DFT results

| formula | space group | method | V/N [Å³ per atom] | observed |
|---|---|---|---|---|
| MgHg₂ZnSe₄ | I4̄, #82 | r2SCAN+rVV10 | 26.4 | - |
| BaYCuTe₃ | Cmcm, #63 | HSE06 | 31.5 | volume 30.44 Å³/atom (diffraction) |
| Sn₂Ge₂O₇ | P1̄, #2 | r2SCAN | 13.6 | - |
| TaMo₂O₆ | P4₂/mnm, #136 | HSE06 | 11.6 | - |
| LiH₂SeI | Pmma, #51 | optB86b-vdW | 20.7 | - |
| CuGeAsSe | R3m, #160 | r2SCANh | 21.6 | - |
| Bi₂S₃ | R3̄m, #166 | r2SCAN+rVV10 | 26.2 | Bi2S3 (Pnma): volume 24.91 Å³/atom (diffraction) |
| Cu4CdZnSn2S8 | P-42m | r2SCAN | 20.5 | - |
| U4Ni2C5 | Pmmm | r2SCAN | 13.7 | - |
| La3Sn4 | Cmcm | r2SCAN | 31.3 | - |
| In₁₆As₁₅N | I4̄3m, #217 | r2SCAN+rVV10 | 27.1 | - |
| ZnGeBiAs | R3m, #160 | r2SCAN+rVV10 | 26.4 | - |
| ordered MoTe₀.₅Se₁.₅ | Cmce, #64 | r2SCAN+D4 | 22.1 | - |
| Y₅Se₆ | C2/m, #12 | r2SCAN | 25.7 | - |
| Pd₂PtP | Pnma, #62 | r2SCAN | 14.8 | - |
| Rb₂₄Pb₇SbF₄₈ | P1, #1 | r2SCAN | 20.3 | - |
| V₆O₁₃ | C2/m, #12 | r2SCAN+U | 11.4 | volume 11.49 Å³/atom (diffraction) |
| CaAsS₃ | C2/m, #12 | r2SCAN+rVV10 | 25.2 | - |
| AlNbO₄ | Pm, #6 | HSE06 | 11.8 | - |
| AgNb₂Se₄ | P3m1, #156 | r2SCAN+rVV10 | 21.3 | - |
| Ni₅Ir₆ | P1̄, #2 | r2SCAN | 12.7 | - |
| LiNbO3-type LiUO₃ | - | r2SCAN | 12.8 | - |
| MnAl₃ | I4/mmm, #139 | r2SCAN | 14.4 | - |
| TiPd₇Pb₂ | I4/mmm, #139 | r2SCAN | 17.2 | - |